trigonal magnesium zinc sulfide MgZnS2 (P3m1, trigonal), +2.4% equibiaxial strain in (0001); DFT-HSE06; calculated Eg^dir: 3.423 eV
monoclinic lithium indium yttrium selenide Li2InYSe4 (P2/m, monoclinic); DFT-HSE06; calculated electronic band gap: 1.43 eV
trigonal V2Ag2MgBaO8 (P-3, trigonal); PET-OMAD-S (machine-learned potential) (remark: without LO-TO splitting); highest Γ-point phonon frequency: 857 cm-1
tetragonal Zr4CN2 (I-4m2, tetragonal); DFT-PBEsol; ΔHf: -1.39 eV/atom
cubic Sr-Mg-Y compound SrMg2Y (Fm-3m, cubic); DFT-HSE06; ΔHf: -0.03 eV/atom
HgZn3Te4 (Amm2); DFT (LDA); V/N: 28.9 Å³/atom
orthorhombic Pt4La4SbP3 (Imm2, orthorhombic); DFT-r2SCAN; ρ_calc: 9.585 g cm⁻³; average nearest-neighbor distance: 2.680 angstrom; a-axis length: 4.294 angstrom; b lattice parameter: 16.70 angstrom; lattice constant c: 7.491 angstrom; ⟨d⟩ from the P site to its 3 NNs: 2.446 angstrom
rhombohedral Ta-V-Mn compound Ta2V3Mn (R-3m, rhombohedral); DFT (LDA); density of states N(E) averaged over approximately EF ± 0.2 eV: 0.470 states/eV per atom
rhombohedral Ba-Pd-Li compound BaPdLi2 (R-3m, rhombohedral), in the unit cell of BaPdAg2; DFT-r2SCAN; density of states N(E) averaged over approximately EF ± 0.2 eV: 0.575 states/eV per atom; Fermi-surface average of vF: 3.754 10⁵ m/s; direction-averaged ωp: 3.251 eV; free-carrier plasma energy in the ab plane: 3.317 eV; Drude plasma energy ħω_p along the c axis: 3.114 eV; orientation-averaged ρλ product: 24.71 10⁻¹⁶ Ω m²
hexagonal tin silicide SnSi3 (P-6m2, hexagonal), uniaxial strain ε = -0.5% along [0001]; r2SCAN+rVV10; density of states N(E) averaged over approximately EF ± 0.2 eV: 0.096 states/eV per atom
cubic Mn-Co-Ga compound Mn2CoGa (F-43m, cubic), +1.2% equibiaxial strain in (001); PBEsol+DMFT; calculated electronic band gap: 0.00 eV [experiment: unstrained Mn2CoGa (F-43m): band gap = 0 eV (metallic, no gap)]
B1 burnt lime; r2SCAN-L; V/N: 13.8 Å³/atom [experiment: volume = 13.92 Å³/atom (300 K, diffraction)]
hexagonal rubidium scandium oxide RbScO2 (P63/mmc, hexagonal), under 1.5 GPa; PET-OMAD-S (machine-learned potential); softest optical mode frequency at q = 0 (negative if unstable): 70.33 cm-1
monoclinic GaAlIn2P3As (Cm, monoclinic), -1% equibiaxial strain in (010); DFT-r2SCAN; a-axis length: 8.021 angstrom; b lattice parameter: 8.128 angstrom; lattice constant c: 5.701 angstrom; ρ_calc: 4.416 g cm⁻³; average nearest-neighbor distance: 2.427 angstrom; shortest bond length from Al to its first coordination sphere: 2.378 angstrom
cubic Ca-Ag-Cd compound Ca2AgCd (Fm-3m, cubic), in the unit cell of Ca2AgIn; DFT-PBEsol; electron-phonon coupling parameter: 0.352; electronic mean free path at T = 300 K: 8.603 nm
rhombohedral scandium indium nitride ScInN2 (R3m, rhombohedral); vdW-DF-cx; V/N: 15.1 Å³/atom